Calculated properties

Within HSE06@PBE, c-boron arsenide (at 12 GPa) is found to have a calculated smallest direct gap of 4.199 eV. Experimentally, BAs (F-43m) at ambient pressure has a smallest direct gap of 4.12 eV (298 K, ellipsometry).
Within GW (G0W0 from PBE), SiGe (space group Pmma) (-1.5% biaxial strain in (001), no Poisson relaxation) is found to have a calculated smallest direct gap of 1.078 eV.
Within GW (G0W0 from PBE), HfPtSi (space group F-43m) is found to have a calculated smallest direct gap of 2.749 eV.
MgO (magnesium oxide) (space group Fm-3m) was studied in GLLB-SC, where its calculated smallest direct gap equals 8.276 eV. As measured, MgO (Fm-3m) has a band gap of 7.7 eV (direct, optical).
Within hybrid DFT (HSE06), zinc-blende GaAs (space group F-43m) (-3% biaxial strain in the (001) plane, other dimensions held) is found to have a calculated smallest direct gap of 1.864 eV. Experiment gives unstrained GaAs (F-43m) a band gap of 1.42 eV (300 K).
NaInO2 (space group R-3m) (+3.6% biaxial strain in the (0001) plane) was studied in GLLB-SC, where its calculated smallest direct gap equals 4.257 eV. Experiment gives unstrained NaInO2 (R-3m) a band gap of 3.9 eV (powder).
Within rSCAN, hexagonal lanthanum chloride (space group P63/m) is found to have a calculated smallest direct gap of 4.577 eV. Experiment gives it a band gap of 7.0 eV.
rock-salt RbCl (space group Fm-3m) was studied in GW (G0W0 from PBE), where its calculated smallest direct gap equals 7.764 eV. In experiments on it, the band gap is 8.2 eV (NaCl type).
hexagonal Li3P (space group P63/mmc) was studied in r2SCAN+rVV10, where its calculated smallest direct gap equals 2.450 eV.
K3Sb (potassium antimonide) (space group P63/mmc) was studied in DFT (PBE), where its calculated smallest direct gap equals 0.455 eV. In the lab, it shows a band gap of 1.1 eV (hexagonal, Na3As type, n-type).
Within DFT (r2SCAN), GeSi3 (space group P3m1) is found to have a calculated smallest direct gap of 1.012 eV.
Within mBJ, β-strontium cyanamide (space group R-3m) is found to have a calculated smallest direct gap of 5.586 eV.
wurtzite cadmium telluride was studied in rev-vdW-DF2, where its calculated smallest direct gap equals 0.508 eV. Experiment gives CdTe (P63mc) a band gap of 1.47 eV (film, UV-Vis absorption).
Within GW (G0W0 from PBEsol), antifluorite Li2Se (space group Fm-3m) (+0.5% biaxial strain in the (001) plane) is found to have a calculated smallest direct gap of 4.980 eV.
Within HSE06@PBE, BaMg2Sb2 (space group P-3m1) (on the lattice of BaMg2Bi2) is found to have a calculated smallest direct gap of 1.988 eV.
Within GLLB-SC, MgZnSe2 (space group R-3m) (biaxially strained by -1% in the (0001) plane) is found to have a calculated smallest direct gap of 1.523 eV.
CdZn3O4 (space group P-43m) (on the lattice of MgZn3O4) was studied in PBE+D3(BJ), where its calculated smallest direct gap equals 0.552 eV. In the lab, CdZn3O4 (alloy, P63mc) shows a band gap of 2.46 eV (film, near-band-edge luminescence).
BN (boron nitride) (space group Fmm2) (biaxially strained by +0.5% in the (010) plane) was studied in hybrid DFT (HSE06), where its calculated smallest direct gap equals 5.872 eV. When BN (hexagonal (layered), P63/mmc) is measured, the smallest direct gap is 6.42 eV (film, 300 K, photocurrent excitation spectroscopy).
Within GW (G0W0 from PBE), rock salt strontium oxide is found to have a calculated smallest direct gap of 5.011 eV. When it is measured, the smallest direct gap is 5.79 eV (NaCl structure, 2 K, at X).
Within WC, ScAlN2 (space group P-4m2) (+1.5% biaxial strain in the (100) plane) is found to have a calculated smallest direct gap of 2.869 eV.
Within GW (G0W0 from PBEsol), wurtzite aluminum nitride ([11-20] axis strained uniaxially by -2.25%) is found to have a calculated smallest direct gap of 5.963 eV. In experiments on unstrained AlN (hexagonal, P63mc), the band gap is 6.0 eV.
Within HSE06@PBE, tetragonal SiS2 (space group I-42d) (-3% biaxial strain in the (001) plane) is found to have a calculated smallest direct gap of 3.918 eV.
CaAl2Si2-type BaMg2As2 (space group P-3m1) was studied in HSE06@PBE, where its calculated smallest direct gap equals 2.243 eV.
AlSb (aluminum antimonide) (space group F-43m) was studied in GW (G0W0 from PBE), where its calculated smallest direct gap equals 2.284 eV. In the lab, it shows a smallest direct gap of 2.3 eV.